First-principles data

Mg₃Pd₂PtZn₃ intermetallic (P6̄2m) by r²SCAN => formation energy -0.5 eV per atom
KCu3P3O8F6 (C2/c) by r²SCAN => V/N 13 Å³ per atom; vs observed: volume = 12.78 Å³/atom (120 K, diffraction)